MgIr2Ga [P4/mmm] was studied in PBEsol, where its electronic density of states near the Fermi level (within about 0.2 eV) equals 0.297 states/eV per atom and its avg. Fermi velocity v_F equals 8.222 10⁵ m/s.
Within WC, Ti2NbSn [Ama2] (on the lattice of Ti2VSn) (remark: doubtful: the average over energy may be far from the value at the Fermi level itself, and can even change the other way) is found to have an electronic density of states near the Fermi level (within about 0.2 eV) of 1.447 states/eV per atom.
Within r2SCAN+rVV10, MnSb2 [I4/mcm] is found to have an electronic density of states near the Fermi level (within about 0.2 eV) of 0.486 states/eV per atom and a largest on-site spin moment of 3.739 μB. Experiment gives MnSb2 (Pnnm) an ordered moment of 2.7 μB (for Mn, 4 K, powder neutron diffraction).
face-centered cubic Pt (+1% uniaxial strain along [001]) was studied in OFR2, where its electronic density of states near the Fermi level (within about 0.2 eV) equals 1.791 states/eV per atom, its avg. Fermi velocity v_F equals 4.279 10⁵ m/s, its direction-averaged Drude plasma frequency equals 8.807 eV, its Drude ħω_p (ab-plane component) equals 8.800 eV, its c-axis unscreened plasma energy equals 8.821 eV and its direction-averaged resistivity scaling figure of merit (ρ_0λ) equals 3.504 10⁻¹⁶ Ω m². Measurements on unstrained Pt (Fm-3m) find a plasma energy of 6.6 eV (300 K, infrared Drude fit). Measurements on unstrained Pt (fcc, Fm-3m) find a plasma energy of 5.15 eV (optical).
Within PBEsol, NbMo3CN3 [P3m1] is found to have an electronic density of states near the Fermi level (within about 0.2 eV) of 0.320 states/eV per atom, an arithmetic mean of the Voigt and Reuss shear moduli of 252.1 GPa, an E_Hill of 615.4 GPa, an elastic stiffness constant C11 of 637.5 GPa, an elastic stiffness constant C12 of 197.7 GPa and an elastic stiffness constant C13 of 207.2 GPa.
Ni2Ga2Sn [P-3m1] was studied in r2SCAN-L, where its electronic density of states near the Fermi level (within about 0.2 eV) equals 0.257 states/eV per atom.
LuO3 [Cmcm] was studied in r2SCAN+rVV10, where its electronic density of states near the Fermi level (within about 0.2 eV) equals 1.079 states/eV per atom.
Within LDA, TiMn2Ga [Fm-3m] (on the lattice of WMn2Ga) is found to have an electronic density of states near the Fermi level (within about 0.2 eV) of 0.634 states/eV per atom, an avg. Fermi velocity v_F of 1.990 10⁵ m/s, a spin polarisation near the Fermi level of -79.01 % and a largest on-site spin moment of 1.574 μB.
BaLaZn4 [P6/mmm] was studied in r2SCAN+D4, where its electronic density of states near the Fermi level (within about 0.2 eV) equals 0.846 states/eV per atom.
Within HSE06, BaMgSn [P4/nmm] is found to have an electronic density of states near the Fermi level (within about 0.2 eV) of 0.064 states/eV per atom.
Hf4VRu [P4/mmm] was studied in optPBE-vdW (remark: not the ground state), where its electronic density of states near the Fermi level (within about 0.2 eV) equals 1.248 states/eV per atom, its spin polarisation near the Fermi level equals 0.66 % and its largest on-site spin moment equals 1.641 μB.
Within LDA, Fe5Ge [Cmmm] is found to have an electronic density of states near the Fermi level (within about 0.2 eV) of 1.067 states/eV per atom, a spin polarisation near the Fermi level of -20.37 % and a largest on-site spin moment of 2.356 μB.
NbO2At [Cmcm] was studied in rVV10, where its electronic density of states near the Fermi level (within about 0.2 eV) equals 0.108 states/eV per atom.
NbAu4 [I4/m] (-2.4% uniaxial strain along [001]) was studied in WC, where its electronic density of states near the Fermi level (within about 0.2 eV) equals 0.993 states/eV per atom.
1T-MnSe2 was studied in PBEsol+SOC, where its electronic density of states near the Fermi level (within about 0.2 eV) equals 0.555 states/eV per atom, its largest on-site spin moment equals 3.029 μB and its max. abs. orbital moment on a single atom equals 0.033 μB. As measured, MnSe2 (cubic, Pa-3) has an ordered moment of 5 μB (for Mn, 4.2 K).
Pt5AlGe [P4/mmm] was studied in r²SCAN, where its electronic density of states near the Fermi level (within about 0.2 eV) equals 0.433 states/eV per atom.